Relaxed structures from a DFT study of Nb on Al's site in MgAl2O4 (Fd-3m)

They can include metastable forms and reference structures, such as a clean host or a free molecule. Learned potentials proposed many of the starting structures, and made any amorphous part.

A periodic cell (Al51Mg26NbO104, charge -1, atomic moments summing to 2.3 μB), relaxed in r2SCAN:
182
Lattice="12.1271 4.0424 0 4.0424 0 12.1271 0 -12.1271 4.0424" pbc="T T T"
Mg 9.073 1.015 1.02
O 4.155 0.045 1.844
O 1.911 -2.114 1.926
O 9.984 -2.129 1.913
O 12.234 0.137 1.934
Al 2.024 -4.027 2.035
Al 8.081 -2.02 2.022
Al 6.056 -0.005 2.014
Al 12.119 2.03 2.039
O 3.94 -4.145 2.141
O 6.177 -1.914 2.137
O 7.966 -0.11 2.137
O 10.195 2.124 2.137
Mg 7.082 -5.044 3.044
Mg 3.034 -0.985 3.042
Mg 11.101 -0.996 3.02
O 6.176 -8.2 3.947
O 3.934 -5.951 3.943
O 11.989 -5.96 3.898
O 10.192 -4.154 3.899
O 2.134 -4.149 3.938
O 7.969 -1.909 3.935
O 6.162 -0.107 3.935
O 11.983 2.114 3.946
Al 8.082 -8.09 4.05
Al 2.012 -6.068 4.033
Al 10.095 -6.069 4.028
Al 12.092 -4.031 3.997
Al 6.058 -2.015 4.047
Al 8.068 0.001 4.05
Al 10.077 2.012 4.044
O 4.156 -10.284 4.087
O 1.847 -7.973 4.083
Al 4.044 -4.041 4.054
O 12.223 -2.108 4.13
O 9.992 -7.983 4.151
O 8.193 -6.179 4.152
O 5.954 -3.927 4.156
O 4.148 -2.128 4.155
O 1.838 0.048 4.161
O 9.978 0.106 4.153
O 8.174 1.908 4.161
Mg 0.941 -11.183 4.987
Mg 9.112 -3.019 5.038
Mg 5.038 1.04 5.045
Mg 5.041 -7.088 5.081
Mg 13.137 1.014 5.051
O 5.932 -10.228 5.944
O 3.808 -8.321 5.916
O 1.904 -6.196 5.937
O 10.001 -6.177 5.941
O 12.174 -3.93 5.88
Al 3.972 -10.179 5.99
Al 1.948 -8.156 5.986
O 8.184 -7.976 5.956
O 4.156 -3.933 5.959
O 5.953 -2.125 5.952
Al 12.129 -2.024 6.046
O 8.191 0.108 5.96
O 9.991 1.901 5.958
O 2.041 -10.086 6.084
Al 10.086 -8.091 6.069
Al 8.093 -6.055 6.067
O 7.994 -4.139 6.144
Al 6.077 -4.036 6.068
Al 4.043 -2.021 6.064
Al 10.107 0 6.064
Al 14.135 4.036 6.06
O 11.983 -8.21 6.183
O 6.186 -5.943 6.192
O 2.132 -1.918 6.176
O 10.221 -1.901 6.169
O 3.929 -0.109 6.169
O 12.022 -0.108 6.167
Mg 7.042 -9.082 7.091
Mg 3.047 -5.082 7.082
Mg 11.134 -5.058 7.065
Mg 7.075 -1.014 7.076
O 3.805 -10.258 7.849
O 1.875 -8.32 7.847
Al 1.946 -10.179 8.017
O 10.179 -8.213 7.984
O 8.043 -5.891 7.967
O 6.246 -4.09 7.967
O 3.937 -1.915 7.973
O 12.039 -1.908 7.966
O 10.234 -0.106 7.974
Nb 4.046 -8.086 8.086
Al 12.08 -8.115 8.108
Al 8.132 -4.012 8.062
Al 10.135 -2.012 8.083
Al 4.041 -0.001 8.074
Al 12.145 -0.002 8.078
Al 14.154 2.016 8.081
O 12.169 -6.236 8.202
Al 6.139 -5.991 8.153
O 10.033 -3.914 8.185
O 8.229 -2.114 8.181
O 5.951 0.107 8.19
O 14.05 0.108 8.193
O 12.243 1.909 8.193
O 6.214 -7.848 8.324
O 4.279 -5.915 8.319
Mg 9.078 -7.069 9.105
Mg 5.051 -3.057 9.086
Mg 13.17 -3.045 9.079
Mg 9.111 0.996 9.107
O 12.217 -7.988 10.025
O 14.026 -6.185 9.978
O 8.229 -3.917 9.986
O 10.017 -2.124 9.989
O 4.145 0.102 9.987
O 12.247 0.11 9.99
O 14.035 1.915 9.991
Al 8.084 -10.103 10.124
O 6.044 -6.082 10.086
Al 12.119 -6.072 10.103
Al 10.126 -4.037 10.1
Al 8.094 -2.03 10.088
Al 6.061 -0.016 10.092
Al 14.157 0.005 10.113
Al 12.131 2.019 10.105
O 6.182 -9.974 10.233
Al 6.137 -8.013 10.184
Al 4.114 -5.991 10.179
O 10.211 -5.95 10.228
O 12.028 -4.151 10.213
O 6.175 -1.928 10.202
O 14.281 -1.899 10.226
O 7.979 -0.136 10.194
O 10.229 2.129 10.214
O 8.039 -8.197 10.291
O 4.278 -7.849 10.255
O 3.93 -4.088 10.282
Mg 3.044 -9.082 11.089
Mg 11.1 -9.108 11.131
Mg 11.139 -1.015 11.107
Mg 15.152 3.025 11.11
Mg 7.145 -4.986 11.182
O 7.99 -10.019 12.04
O 14.257 -8.2 12.014
O 12.019 -5.948 12.018
O 10.22 -4.144 12.018
O 7.981 -1.938 11.995
O 6.171 -0.136 11.99
O 14.235 -0.093 12.031
O 12.015 2.129 12.017
Al 6.073 -10.102 12.137
O 6.238 -8.197 12.088
Al 10.117 -6.059 12.142
O 3.929 -5.885 12.083
Al 12.13 -4.038 12.12
Al 6.064 -2.021 12.127
Al 14.154 -2.009 12.131
Al 8.099 -0.037 12.091
Al 10.101 2.009 12.123
O 4.151 -10.219 12.227
Al 8.12 -8.096 12.174
Al 4.029 -4.005 12.163
O 14.036 -3.927 12.223
O 12.24 -2.129 12.238
O 10.02 0.093 12.223
O 10.02 -7.974 12.272
O 8.223 -6.167 12.273
O 5.956 -3.907 12.264
O 4.148 -2.105 12.259
Mg 5.057 -7.067 13.127
Mg 13.13 -7.083 13.127
Mg 9.103 -3.025 13.145
O 5.947 -10.23 14.042
O 12.23 -3.931 14.031
Al 4.031 -10.109 14.129
O 8.216 -7.976 14.074
O 10.012 -6.168 14.059
Al 14.136 -4.047 14.124
O 3.911 -8.194 14.224
Al 10.119 -8.08 14.173
Al 8.096 -6.061 14.169
O 14.242 -5.959 14.239
O 12.024 -8.196 14.266
O 6.18 -5.94 14.255
Mg 7.07 -9.103 15.17

A periodic cell (Al51Mg26NbO104, charge +1, atomic moments summing to 0.9 μB), relaxed in r2SCAN:
182
Lattice="12.1271 4.0424 0 4.0424 0 12.1271 0 -12.1271 4.0424" pbc="T T T"
Mg 9.093 1.007 1.01
O 1.907 -2.129 1.915
O 9.994 -2.128 1.912
O 4.146 0.072 1.882
O 12.233 0.119 1.923
Al 2.021 -4.035 2.027
Al 8.086 -2.019 2.019
Al 6.064 -0.013 2.016
Al 12.121 2.025 2.028
O 3.934 -4.147 2.134
O 6.177 -1.916 2.13
O 7.971 -0.106 2.132
O 10.204 2.129 2.133
Mg 7.081 -5.045 3.029
Mg 3.032 -1.025 3.032
Mg 11.111 -1.006 3.033
O 6.175 -8.204 3.937
O 12.006 -5.953 3.923
O 3.928 -5.949 3.934
O 2.133 -4.152 3.941
O 10.203 -4.153 3.921
O 7.974 -1.913 3.93
O 6.174 -0.114 3.926
O 12.001 2.124 3.937
Al 8.086 -8.088 4.042
Al 2.018 -6.059 4.031
Al 10.097 -6.066 4.035
Al 4.045 -4.037 4.041
Al 12.099 -4.038 4.014
Al 6.067 -2.025 4.04
Al 8.084 -0.007 4.045
Al 10.097 2.014 4.043
O 4.146 -10.243 4.125
O 1.886 -7.981 4.115
O 12.237 -2.126 4.149
O 1.881 0.071 4.148
O 9.992 -7.975 4.152
O 8.185 -6.176 4.154
O 5.957 -3.937 4.156
O 4.157 -2.131 4.155
O 9.99 0.107 4.156
O 8.188 1.907 4.163
Mg 0.981 -11.146 5.025
Mg 5.074 -7.051 5.019
Mg 9.097 -3.028 5.049
Mg 13.133 1.015 5.049
Mg 5.074 0.97 5.076
O 9.992 -6.176 5.948
O 12.21 -3.939 5.928
Al 4.013 -10.186 5.997
O 5.926 -10.216 5.959
Al 1.948 -8.12 5.978
O 8.189 -7.971 5.954
O 1.92 -6.205 5.957
O 4.161 -3.929 5.953
O 5.956 -2.124 5.952
O 8.187 0.112 5.957
O 9.996 1.909 5.957
O 2.102 -10.018 6.15
O 3.889 -8.242 6.053
Al 10.1 -8.088 6.062
Al 8.09 -6.06 6.061
Al 6.071 -4.029 6.062
Al 4.043 -2.021 6.064
Al 12.119 -2.018 6.056
Al 10.106 0 6.064
Al 8.093 2.017 6.072
Al 14.14 4.028 6.066
O 12.005 -8.198 6.18
O 6.166 -5.956 6.204
O 7.979 -4.152 6.167
O 2.129 -1.918 6.176
O 10.216 -1.909 6.17
O 3.924 -0.114 6.175
O 12.025 -0.112 6.171
Mg 7.106 -9.124 7.051
Mg 11.106 -5.059 7.068
Mg 3.011 -5.013 7.052
Mg 7.079 -1.015 7.079
O 3.887 -10.141 7.921
O 2.035 -8.228 7.935
O 10.199 -8.203 7.977
O 7.999 -5.933 7.981
O 6.203 -4.114 7.98
O 3.928 -1.912 7.974
O 12.023 -1.907 7.965
O 10.222 -0.107 7.972
Al 1.959 -10.191 8.055
Nb 4.042 -8.086 8.085
Al 12.098 -8.108 8.093
Al 6.126 -5.979 8.116
Al 8.113 -4.02 8.077
Al 10.114 -2.014 8.084
Al 4.04 -0.005 8.087
Al 12.128 0.007 8.083
Al 14.145 2.025 8.088
O 6.048 -7.942 8.235
O 12.213 -6.195 8.189
O 4.198 -6.03 8.249
O 10.012 -3.925 8.193
O 8.21 -2.124 8.191
O 5.952 0.109 8.187
O 14.039 0.114 8.201
O 12.238 1.912 8.197
Mg 9.106 -7.069 9.102
Mg 5.053 -3.017 9.096
Mg 13.105 -3.003 9.119
Mg 9.101 1.006 9.094
O 12.233 -7.976 10.003
O 5.982 -6.152 10.021
O 14.045 -6.172 9.966
O 8.206 -3.929 9.991
O 10.008 -2.129 9.994
O 4.15 0.105 9.994
O 12.241 0.105 9.995
O 14.035 1.916 9.998
O 4.195 -7.928 10.117
Al 12.12 -6.068 10.109
Al 10.111 -4.039 10.107
Al 8.091 -2.024 10.1
Al 6.063 -0.007 10.101
Al 14.148 0.013 10.112
Al 12.126 2.019 10.108
O 6.164 -9.965 10.214
O 8.001 -8.188 10.243
Al 6.136 -8.05 10.193
Al 4.071 -5.984 10.173
O 10.219 -5.951 10.222
O 12.022 -4.157 10.216
O 3.939 -4.114 10.245
O 6.178 -1.913 10.213
O 14.287 -1.911 10.211
O 7.978 -0.119 10.205
O 10.218 2.128 10.215
Mg 11.115 -9.099 11.121
Mg 7.103 -5.024 11.146
Mg 11.119 -1.007 11.117
Mg 15.155 3.032 11.117
Mg 3.01 -9.119 11.151
O 7.975 -10.001 12.022
O 14.255 -8.191 12.014
O 12.026 -5.951 12.016
O 3.939 -5.926 12.045
O 10.219 -4.151 12.018
O 7.979 -1.924 12.007
O 6.176 -0.118 12.009
O 14.253 -0.108 12.018
O 12.013 2.127 12.023
Al 6.067 -10.111 12.139
O 6.198 -8.188 12.056
Al 10.114 -6.061 12.135
Al 12.125 -4.038 12.128
Al 6.064 -2.021 12.128
Al 14.148 -2.013 12.136
Al 8.091 -0.026 12.102
Al 10.106 2.013 12.118
O 4.156 -10.221 12.237
Al 8.112 -8.089 12.156
O 10.009 -7.975 12.249
O 8.205 -6.173 12.248
Al 4.037 -4.016 12.153
O 5.951 -3.924 12.246
O 14.037 -3.923 12.233
O 4.149 -2.118 12.248
O 12.241 -2.128 12.231
O 10.002 0.108 12.236
Mg 13.13 -7.082 13.14
Mg 9.099 -3.032 13.138
Mg 5.053 -7.067 13.153
O 5.949 -10.224 14.039
O 10.003 -6.172 14.047
O 12.235 -3.928 14.032
Al 4.036 -10.112 14.146
O 8.206 -7.973 14.053
Al 14.139 -4.043 14.141
O 3.92 -8.196 14.245
Al 10.115 -8.085 14.155
Al 8.091 -6.057 14.152
O 14.251 -5.955 14.25
O 12.019 -8.199 14.265
O 6.177 -5.945 14.259
Mg 7.074 -9.102 15.145

A periodic cell (Al23Mg12NbO48, charge +2), relaxed in HSE06:
84
Lattice="-8.0847 -4.0424 4.0424 -4.0424 4.0424 8.0847 -4.0424 8.0847 -4.0424" pbc="T T T"
Al -4.028 6.138 -1.945
O -5.917 6.165 -1.919
O -9.983 3.947 -0.1
O -4.146 6.178 -0.087
O -5.95 7.961 -0.115
Al -2.02 2.02 0.012
Al -8.064 4.042 -0.019
Al -6.061 6.064 0
O -3.923 1.909 0.114
O -6.172 4.166 0.114
O -7.977 5.949 0.087
Mg -7.051 1.003 1.015
Mg -11.124 5.069 1.001
Mg -7.031 9.14 0.951
O -3.923 0.105 1.908
O -10.228 1.894 1.896
O -2.132 1.909 1.914
O -7.983 4.137 1.9
Al -8.095 5.988 1.945
O -6.205 5.961 1.919
Al -2.025 0.01 2.015
Al -4.04 2.021 2.021
Al -6.055 4.031 2.027
O -8.182 -0.1 2.136
Al -10.032 0.005 2.094
O -5.949 2.132 2.128
O -12.224 3.947 2.142
O -4.157 3.937 2.134
O -9.979 6.191 2.145
O -8.187 7.98 2.081
Mg -5.055 -1.003 3.011
Mg -9.084 3.016 3.041
Mg -4.992 7.03 2.991
O -8.199 -1.904 3.926
O -9.989 -0.1 3.943
O -4.158 2.134 3.928
O -5.952 3.927 3.933
O -8.192 6.125 3.931
O -10.043 7.979 3.936
Al -8.083 0 4.042
Al -6.061 2.022 4.031
Al -4.037 4.042 4.039
Al -10.181 5.989 4.03
Nb -8.082 8.086 4.041
O -6.176 0.1 4.141
Al -12.143 4.042 4.06
O -10.225 4.138 4.141
O -12.038 5.949 4.148
O -6.121 8.192 4.147
O -7.967 1.904 4.158
O -7.974 10.045 4.152
Mg -11.11 1.003 5.074
Mg -7.034 5.004 5.091
Mg -11.173 9.139 5.092
O -7.984 0.1 5.949
O -10.206 5.962 5.919
Al -6.136 -0.005 5.991
O -6.165 1.881 5.96
O -12.01 4.166 5.952
O -3.931 4.158 5.954
O -7.976 8.191 6.003
Al -8.094 2.023 6.064
Al -10.098 4.032 6.069
Al -12.125 6.064 6.063
O -9.997 2.133 6.176
O -8.192 3.927 6.173
O -14.044 6.166 6.207
O -5.958 6.204 6.167
O -12.24 7.962 6.174
Mg -5.09 3.081 7.035
Mg -9.115 -1.003 7.07
Mg -9.133 7.03 7.132
O -8.197 2.134 7.967
O -9.991 3.938 7.967
O -12.211 6.178 7.978
Al -10.104 2.021 8.085
Al -8.086 4.042 8.088
Al -14.068 6.138 8.097
O -10.217 0.105 8.202
O -12.011 1.909 8.202
O -6.171 4.158 8.194
O -10.211 1.91 9.993
Al -10.11 0.011 10.1
Al -12.114 2.02 10.105

A periodic cell (Al23Mg12NbO48, charge +1, net moment 1 μB), relaxed in HSE06 with forces of up to 0.11 eV/Å left:
84
Lattice="-8.0847 -4.0424 4.0424 -4.0424 4.0424 8.0847 -4.0424 8.0847 -4.0424" pbc="T T T"
Al -4.017 6.135 -1.959
O -5.927 6.17 -1.918
O -9.967 3.959 -0.114
O -4.154 6.19 -0.08
O -5.963 7.966 -0.109
Al -2.022 2.021 0.005
Al -8.058 4.042 -0.025
Al -6.061 6.064 0
O -3.926 1.909 0.114
O -6.16 4.162 0.108
O -7.969 5.937 0.08
Mg -7.061 1.011 1.012
Mg -11.138 5.04 0.988
Mg -7.058 9.12 0.977
O -3.927 0.106 1.909
O -10.193 1.928 1.928
O -2.134 1.91 1.913
O -7.97 4.127 1.882
O -6.196 5.957 1.918
Al -2.025 0.006 2.021
Al -4.04 2.021 2.021
Al -6.056 4.037 2.021
Al -8.106 5.993 1.959
O -8.23 7.932 2.021
O -8.178 -0.101 2.143
Al -10.041 0.03 2.093
O -5.946 2.132 2.129
O -4.153 3.936 2.132
O -10.015 6.157 2.114
O -12.238 3.958 2.16
Mg -5.052 -1.011 3.02
Mg -5.018 7.048 3.013
Mg -9.07 3.045 3.054
O -8.203 -1.913 3.921
O -4.155 2.134 3.928
O -5.949 3.927 3.933
O -8.236 6.04 3.882
O -10.082 7.943 3.899
O -9.979 -0.102 3.954
Al -8.083 0 4.042
Al -6.059 2.021 4.037
Al -4.038 4.043 4.039
Al -10.161 5.989 4.018
Nb -8.083 8.084 4.042
O -6.186 0.102 4.131
Al -12.149 4.043 4.067
O -7.962 1.913 4.163
O -10.241 4.126 4.156
O -12.04 5.941 4.156
O -6.084 8.227 4.186
O -7.929 10.129 4.202
Mg -11.113 1.011 5.065
Mg -7.054 5.017 5.072
Mg -11.147 9.121 5.071
O -7.987 0.101 5.941
O -3.931 4.159 5.95
O -10.205 5.959 5.928
Al -6.124 -0.03 5.992
O -6.161 1.882 5.963
O -12.016 4.164 5.966
Al -8.086 2.02 6.067
Al -10.103 4.037 6.07
Al -12.125 6.064 6.063
O -7.935 8.238 6.063
O -9.994 2.132 6.179
O -8.191 3.926 6.177
O -14.046 6.168 6.199
O -5.962 6.202 6.164
O -12.234 7.964 6.161
Mg -9.104 -1.011 7.072
Mg -5.069 3.067 7.055
Mg -9.108 7.05 7.108
O -8.195 2.133 7.971
O -9.992 3.936 7.972
O -12.21 6.186 7.97
Al -10.104 2.021 8.085
Al -8.085 4.042 8.088
Al -14.089 6.138 8.108
O -10.216 0.106 8.197
O -12.013 1.91 8.198
O -6.174 4.158 8.194
O -10.213 1.91 9.99
Al -10.105 0.006 10.099
Al -12.121 2.022 10.103

A periodic cell (Al23Mg12NbO48, net moment 2 μB), relaxed in HSE06:
84
Lattice="-8.0847 -4.0424 4.0424 -4.0424 4.0424 8.0847 -4.0424 8.0847 -4.0424" pbc="T T T"
Al -4 6.137 -1.964
O -5.934 6.178 -1.919
O -9.945 3.97 -0.125
O -4.164 6.202 -0.069
O -5.978 7.967 -0.103
Al -2.022 2.022 -0.001
Al -8.047 4.042 -0.036
Al -6.062 6.064 0
O -3.928 1.908 0.111
O -6.145 4.16 0.103
O -7.959 5.926 0.068
Mg -7.072 1.015 1.011
Mg -11.151 5.007 0.974
Mg -7.072 9.109 0.999
O -3.933 0.108 1.91
O -2.137 1.911 1.912
O -7.958 4.115 1.862
O -6.189 5.949 1.919
Al -2.025 0.003 2.026
O -10.16 1.949 1.964
Al -4.04 2.021 2.021
Al -6.056 4.04 2.016
Al -8.122 5.99 1.963
O -8.239 7.886 1.973
Al -10.051 0.045 2.074
O -5.944 2.131 2.13
O -4.148 3.935 2.132
O -10.047 6.136 2.078
O -8.17 -0.107 2.152
O -12.25 3.97 2.18
Mg -5.051 -1.015 3.032
Mg -5.04 7.061 3.032
Mg -9.056 3.078 3.068
O -8.286 5.955 3.839
O -8.205 -1.922 3.919
O -4.153 2.134 3.931
O -5.948 3.929 3.934
O -10.152 7.886 3.886
O -9.973 -0.107 3.955
Al -8.083 0 4.042
Al -6.058 2.02 4.043
Al -4.039 4.042 4.041
Al -10.162 5.99 4.002
Nb -8.082 8.086 4.043
O -6.192 0.107 4.129
Al -12.161 4.043 4.078
O -7.96 1.922 4.165
O -10.262 4.114 4.167
O -12.057 5.926 4.166
O -6.014 8.283 4.198
O -7.88 10.215 4.245
Mg -11.114 1.015 5.053
Mg -7.075 5.047 5.05
Mg -11.126 9.109 5.052
O -7.995 0.107 5.933
O -10.206 5.949 5.936
Al -6.114 -0.045 6.011
O -6.16 1.883 5.964
O -12.022 4.16 5.98
O -3.932 4.157 5.95
Al -8.082 2.02 6.066
Al -10.109 4.04 6.069
Al -12.125 6.063 6.063
O -12.228 7.967 6.147
O -7.927 8.284 6.111
O -9.995 2.131 6.181
O -8.191 3.929 6.176
O -14.044 6.178 6.191
O -5.963 6.202 6.162
Mg -9.093 -1.015 7.074
Mg -5.048 3.038 7.076
Mg -9.093 7.061 7.085
O -8.194 2.134 7.972
O -9.993 3.935 7.977
O -12.194 6.202 7.961
Al -10.104 2.021 8.084
Al -8.084 4.042 8.085
Al -14.089 6.137 8.124
O -10.215 0.108 8.193
O -12.013 1.908 8.197
O -6.175 4.156 8.193
O -10.213 1.911 9.988
Al -10.099 0.002 10.1
Al -12.126 2.022 10.103

A periodic cell (Al23Mg12NbO48, charge -1, net moment 3 μB), relaxed in HSE06:
84
Lattice="-8.0847 -4.0424 4.0424 -4.0424 4.0424 8.0847 -4.0424 8.0847 -4.0424" pbc="T T T"
Al -3.978 6.125 -1.957
Al -6.063 8.08 -2.009
O -5.929 6.177 -1.913
O -9.924 3.969 -0.14
O -4.165 6.215 -0.052
O -5.986 7.968 -0.096
Al -2.011 2.019 -0.003
Al -8.028 4.041 -0.05
O -7.946 5.91 0.048
Al -6.055 6.062 -0.001
O -3.922 1.907 0.107
O -6.124 4.156 0.092
Mg -7.079 1.015 1.011
Mg -11.156 4.962 0.962
Mg -7.09 9.087 1.037
O -7.937 4.112 1.844
O -3.931 0.108 1.91
O -2.132 1.908 1.912
O -6.181 5.948 1.911
O -8.302 7.853 1.887
O -10.132 1.997 1.986
Al -4.034 2.02 2.02
Al -6.048 4.045 2.006
Al -8.131 5.999 1.953
Al -10.04 0.066 2.077
O -5.936 2.132 2.128
O -4.137 3.933 2.129
O -10.063 6.088 2.055
O -8.146 -0.114 2.171
O -12.258 3.969 2.194
Mg -5.046 -1.017 3.042
Mg -9.038 3.122 3.08
Mg -5.073 7.079 3.055
O -8.303 5.913 3.814
O -10.229 7.854 3.816
O -8.195 -1.94 3.923
O -4.145 2.133 3.933
O -5.942 3.935 3.929
O -9.947 -0.114 3.972
Al -8.075 -0.001 4.042
Al -6.056 2.021 4.044
Al -4.034 4.041 4.041
Al -10.164 5.999 3.986
Nb -8.072 8.081 4.044
O -6.204 0.113 4.112
Al -12.167 4.041 4.089
O -7.956 1.938 4.162
O -10.273 4.113 4.18
O -12.069 5.911 4.172
O -5.918 8.314 4.269
O -7.851 10.248 4.266
Mg -11.107 1.015 5.039
Mg -7.075 5.068 5.042
Mg -11.08 9.088 5.028
O -8.005 0.113 5.914
O -3.922 4.148 5.949
O -10.207 5.948 5.937
Al -6.11 -0.066 6.007
O -6.163 1.894 5.954
O -12.025 4.156 5.994
Al -8.074 2.022 6.062
Al -10.111 4.044 6.07
Al -12.119 6.062 6.062
O -12.214 7.969 6.131
Al -14.127 8.08 6.055
O -9.99 2.132 6.181
O -8.188 3.935 6.176
O -14.031 6.177 6.188
O -5.945 6.189 6.172
O -7.849 8.314 6.198
Mg -9.062 7.079 7.045
Mg -9.075 -1.017 7.071
Mg -5.034 3.016 7.084
O -8.184 2.133 7.972
O -9.988 3.933 7.981
O -12.169 6.215 7.952
Al -10.097 2.021 8.083
Al -8.077 4.041 8.084
Al -14.074 6.125 8.139
O -10.207 0.108 8.187
O -12.01 1.907 8.196
O -6.169 4.148 8.195
O -10.205 1.908 9.985
Al -12.121 2.019 10.107

A periodic cell (Al23Mg12NbO48, charge -2, net moment 2 μB), relaxed in HSE06 with forces of up to 0.12 eV/Å left:
84
Lattice="-8.0847 -4.0424 4.0424 -4.0424 4.0424 8.0847 -4.0424 8.0847 -4.0424" pbc="T T T"
Al -6.078 8.08 -1.999
Al -3.961 6.149 -1.941
O -5.941 6.19 -1.91
O -3.767 4.34 -1.834
O -9.91 3.981 -0.157
Al -8.01 4.036 -0.082
O -6.021 7.972 -0.085
Al -2.003 2.019 0.003
O -7.948 5.898 0.022
Al -6.063 6.054 -0.011
O -4.187 6.227 -0.036
O -3.922 1.915 0.102
O -6.107 4.142 0.058
Mg -11.178 4.92 0.947
Mg -7.092 1.024 1.006
Mg -7.121 9.076 1.085
O -7.928 4.089 1.799
O -3.944 0.116 1.907
O -2.141 1.91 1.917
O -6.185 5.925 1.882
Al -8.162 5.973 1.923
O -8.327 7.807 1.879
O -10.102 2.044 2.019
Al -4.041 2.025 2.019
Al -6.05 4.044 1.987
O -10.113 6.074 2.012
Al -10.031 0.085 2.094
O -5.938 2.136 2.129
O -4.139 3.933 2.132
O -8.131 -0.111 2.188
O -12.282 3.983 2.216
Mg -5.053 -1.012 3.046
Mg -9.019 3.184 3.105
Mg -5.158 7.08 3.091
O -8.394 5.8 3.728
O -10.248 7.808 3.797
O -8.184 -1.937 3.941
O -4.154 2.139 3.942
O -5.959 3.954 3.929
O -9.935 -0.111 3.994
Al -4.052 4.051 4.049
Al -10.2 5.974 3.964
Al -8.073 0.005 4.051
O -6.207 0.128 4.112
Al -6.066 2.039 4.05
Al -12.207 4.037 4.114
Nb -8.053 8.006 4.078
O -7.962 1.951 4.163
O -10.325 4.089 4.197
O -12.102 5.899 4.177
O -7.821 10.264 4.306
Mg -11.118 1.023 5.031
Mg -7.107 5.185 5.021
Mg -11.04 9.076 5.006
O -8.013 0.128 5.917
O -10.244 5.923 5.94
Al -6.114 -0.08 6.01
O -6.174 1.903 5.95
O -12.067 4.141 6.017
O -3.922 4.142 5.959
Al -14.124 8.079 6.047
Al -8.074 2.038 6.058
Al -10.138 4.043 6.075
Al -12.136 6.054 6.062
O -12.21 7.971 6.105
O -9.996 2.135 6.186
O -8.196 3.953 6.166
O -14.035 6.189 6.184
O -5.909 6.179 6.214
Mg -9.031 7.081 6.96
Mg -9.078 -1.012 7.071
Mg -5.021 2.971 7.104
O -12.162 6.225 7.938
O -8.182 2.138 7.971
O -9.993 3.932 7.986
Al -10.105 2.025 8.084
Al -8.076 4.051 8.073
O -10.217 0.115 8.181
O -12.022 1.914 8.203
O -6.166 4.142 8.203
Al -14.067 6.146 8.163
O -13.966 4.333 8.355
O -10.207 1.91 9.984
Al -12.121 2.019 10.122

A periodic cell (Al23Mg12NbO48, charge +2), relaxed in DD-RSH-CAM:
84
Lattice="-8.0847 -4.0424 4.0424 -4.0424 4.0424 8.0847 -4.0424 8.0847 -4.0424" pbc="T T T"
Al -4.03 6.14 -1.944
O -5.916 6.17 -1.914
O -9.98 3.941 -0.103
O -4.149 6.182 -0.093
O -5.946 7.959 -0.118
Al -2.021 2.02 0.012
Al -8.065 4.042 -0.018
Al -6.061 6.064 0
O -3.921 1.905 0.118
O -6.176 4.168 0.118
O -7.973 5.945 0.093
Mg -7.031 9.141 0.949
Mg -7.051 1.003 1.015
Mg -11.125 5.067 1
O -3.92 0.108 1.905
O -10.232 1.891 1.892
O -2.136 1.906 1.91
O -7.979 4.143 1.897
Al -8.093 5.986 1.944
O -6.207 5.956 1.914
Al -2.026 0.011 2.015
Al -4.04 2.021 2.021
Al -6.054 4.03 2.027
O -8.187 -0.102 2.14
Al -10.03 0.004 2.096
O -5.945 2.135 2.132
O -12.228 3.941 2.145
O -4.16 3.934 2.137
O -9.975 6.195 2.149
O -8.189 7.979 2.091
Mg -5.055 -1.004 3.011
Mg -9.083 3.017 3.042
Mg -4.99 7.029 2.99
O -8.203 -1.9 3.923
O -9.986 -0.103 3.939
O -4.16 2.137 3.924
O -5.948 3.922 3.93
O -8.192 6.134 3.931
O -10.034 7.978 3.934
Al -8.083 0 4.042
Al -6.06 2.022 4.03
Al -4.037 4.042 4.039
Al -10.181 5.987 4.032
Nb -8.082 8.086 4.041
O -6.18 0.102 4.146
Al -12.143 4.042 4.059
O -10.228 4.143 4.145
O -6.131 8.193 4.148
O -7.963 1.901 4.162
O -12.032 5.945 4.151
O -7.974 10.036 4.152
Mg -11.11 1.003 5.074
Mg -7.032 5.001 5.093
Mg -11.175 9.14 5.093
O -7.979 0.103 5.945
O -12.006 4.168 5.948
O -3.928 4.162 5.95
O -10.211 5.957 5.917
Al -6.138 -0.004 5.989
O -6.17 1.878 5.956
O -7.975 8.192 5.994
Al -8.095 2.023 6.065
Al -10.098 4.031 6.07
Al -12.125 6.064 6.063
O -9.993 2.136 6.18
O -8.195 3.923 6.177
O -14.039 6.171 6.209
O -5.954 6.207 6.171
O -12.243 7.959 6.179
Mg -5.091 3.084 7.034
Mg -9.114 -1.004 7.07
Mg -9.134 7.029 7.134
O -8.201 2.137 7.965
O -9.988 3.934 7.965
O -12.217 6.182 7.975
Al -10.104 2.021 8.085
Al -8.086 4.042 8.088
Al -14.067 6.14 8.095
O -10.22 0.108 8.205
O -12.007 1.906 8.204
O -6.175 4.162 8.197
O -10.215 1.907 9.99
Al -10.11 0.012 10.099
Al -12.113 2.02 10.104
